Simulation summary

compound & space group & method & remark & net magnetization [μB per atom] & experiment \\
\hline
Cu$_{2}$O(SO$_{4}$) & C2/m & r2SCAN meta-GGA & - & 0.00 & CuS0.5O2.5 (alloy, C2/m): saturation moment per atom = 0.0575 μB (along b, 1.5 K, neutron diffraction) \\
NaSi$_{3}$As & R3m & r2SCAN meta-GGA & - & 0.00 & - \\
Ba$_{2}$Cd(BO$_{3}$)$_{2}$ & Ccce & r2SCAN0 & - & 0.00 & - \\
Cs$_{3}$CdBiTe & Pmc2$_{1}$ & r2SCAN meta-GGA & - & 0.00 & - \\
hexachlorobenzene (C$_{6}$Cl$_{6}$) & - & HSE06+D3 & - & 0.00 & - \\
Ti$_{4}$CO$_{3}$ & Pm$\bar{3}$m & r2SCAN meta-GGA & the magnetic order is undecided & 0.00 & - \\
CaLa$_{2}$Cu$_{2}$ZnSb$_{4}$ & I$\bar{4}$2d & r2SCAN meta-GGA & - & 0.00 & - \\
Li$_{2}$La$_{2}$Y$_{4}$Ga & I4/mmm & r2SCAN meta-GGA & the magnetic order is undecided & 0.00 & - \\
CaMnBi$_{2}$ & P4/nmm & r2SCAN+rVV10 & - & 0.00 & - \\
CaMg2 & P63/mmc & r2SCAN meta-GGA & - & 0.00 & - \\
Ta$_{2}$Pt$_{2}$InGa & P$\bar{4}$m2 & r2SCAN meta-GGA & - & 0.00 & - \\
InGaS$_{2}$ & R3m & HSE06 hybrid DFT & - & 0.00 & - \\
CdSb$_{2}$Se$_{2}$S$_{2}$ & C2/m & r2SCAN+D4 & - & 0.00 & - \\
BeGeN2 & P-42c & r2SCAN meta-GGA & - & 0.00 & - \\
Pt$_{2}$Au$_{4}$In & I4/mmm & r2SCAN meta-GGA & - & 0.00 & - \\
ZnBe$_{2}$Se$_{3}$ & Imm2 & r2SCAN+rVV10 & - & 0.00 & - \\